## zinc-blende aluminum phosphide
GW (G₀W₀@LDA) results
theoretical minimum direct energy gap: 4.010 eV
experimental value: smallest direct gap = 3.63 eV (zincblende, 4 K, optical)

## tetragonal B₂NAs in P-4m2, No. 115, +3% uniaxial deformation along [110], cell otherwise fixed
DFT-r2SCAN results
remark: doubtful: the gap is so narrow that the bands may be crossed or inverted
theoretical minimum direct energy gap: 0.068 eV

## vacancy-ordered double perovskite Cs2SnCl6 in Fm-3m
HSE06@PBE results
theoretical minimum direct energy gap: 4.034 eV
experimental value: optical gap = 3.97 eV (cubic vacancy-ordered double perovskite, powder, UV-visible reflectance/absorption)

## trigonal calcium magnesium arsenide CaMg₂As₂ in P-3m1, No. 164, pressurized to 3 GPa
HSE06@PBE results
theoretical minimum direct energy gap: 2.663 eV

## cubic mercuric fluoride in Fm-3m, No. 225
PBE+D3(BJ) results
theoretical minimum direct energy gap: 1.287 eV

## tetragonal thallium cadmium chloride Tl₂CdCl₄ in I4/mmm, No. 139
WC results
theoretical minimum direct energy gap: 2.818 eV

## tetragonal Al₂AsSb in P-4m2, No. 115, pressurized to 1 GPa
GW (G₀W₀@PBEsol) results
theoretical minimum direct energy gap: 1.253 eV

## cubic cerium dioxide, +1.5% (001) biaxial strain, out-of-plane dimension fixed
DFT-PBEsol results
theoretical minimum direct energy gap: 1.942 eV
experimental value: unstrained CeO2 (cubic fluorite, Fm-3m): smallest direct gap = 3.27 eV (powder, UV-vis absorption)

## Al2PSb in P3m1
r2SCAN+D3(BJ) results
theoretical minimum direct energy gap: 0.799 eV

## antifluorite magnesium silicide, uniaxial [111] strain of +1%
PW91 results
theoretical minimum direct energy gap: 1.728 eV
experimental value: unstrained Mg2Si (Fm-3m): smallest direct gap = 2.17 eV

## CsO in Immm, +1.2% biaxial strain in the (001) plane
HSE06@PBE results
theoretical minimum direct energy gap: 3.381 eV

## BeZnS2 in P3m1, +1.5% biaxial strain in the (0001) plane
GW (G₀W₀@PBE) results
theoretical minimum direct energy gap: 4.621 eV

## trigonal lithium zirconium nitride in P-3m1, No. 164, -0.8% equibiaxial strain in (0001)
GW (G₀W₀@PBEsol) results
theoretical minimum direct energy gap: 3.273 eV

## In2AlAs3 in P3m1
DFT-PBEsol results
theoretical minimum direct energy gap: 0.169 eV

## antifluorite rubidium selenide in Fm-3m, No. 225
PBE+D2 results
theoretical minimum direct energy gap: 2.216 eV

## GaAlBAs3 in P3m1
DFT-r2SCAN results
theoretical minimum direct energy gap: 0.513 eV

## BAs in F-43m, on the lattice of BP
GW (G₀W₀@LDA) results
theoretical minimum direct energy gap: 4.491 eV
experimental value: unstrained BAs (zinc blende, F-43m): smallest direct gap = 4.12 eV (300 K, spectroscopic ellipsometry)

## zinc-blende AlAs in F-43m, +1% uniaxial strain along [111], other dimensions held
GLLB-SC results
theoretical minimum direct energy gap: 3.210 eV
experimental value: unstrained AlAs (zincblende, F-43m): smallest direct gap = 3.14 eV (300 K, transmission)

## tetragonal indium gallium nitride InGaN₂ in P-4m2, No. 115
B3LYP results
theoretical minimum direct energy gap: 1.695 eV
experimental value: In0.5Ga0.5N (alloy, wurtzite, P63mc): band gap = 1.75 eV (film, 295 K, optical absorption)

## MgGeN2 in P3m1, +0.8% biaxial strain in the (0001) plane
DFT-HSE06 results
theoretical minimum direct energy gap: 1.350 eV
experimental value: MgGeN2 (Pna21): band gap = 4.28 eV (film, optical transmittance)

## trigonal silicon carbide in P3m1, No. 156
GW (G₀W₀@PBE) results
theoretical minimum direct energy gap: 3.108 eV
experimental value: SiC (cubic, F-43m): smallest direct gap = 6.0 eV (300 K)

## tetragonal indium aluminum antimonide InAl₂Sb₃ in I-4m2, No. 119
r2SCAN+D3(BJ) results
theoretical minimum direct energy gap: 1.322 eV

## cadmium telluride
HSE06@PBE results
theoretical minimum direct energy gap: 1.459 eV
experimental value: band gap = 1.45 eV (bulk)

## trigonal InAlPAs in P3m1, No. 156
HSE06@PBE results
theoretical minimum direct energy gap: 1.964 eV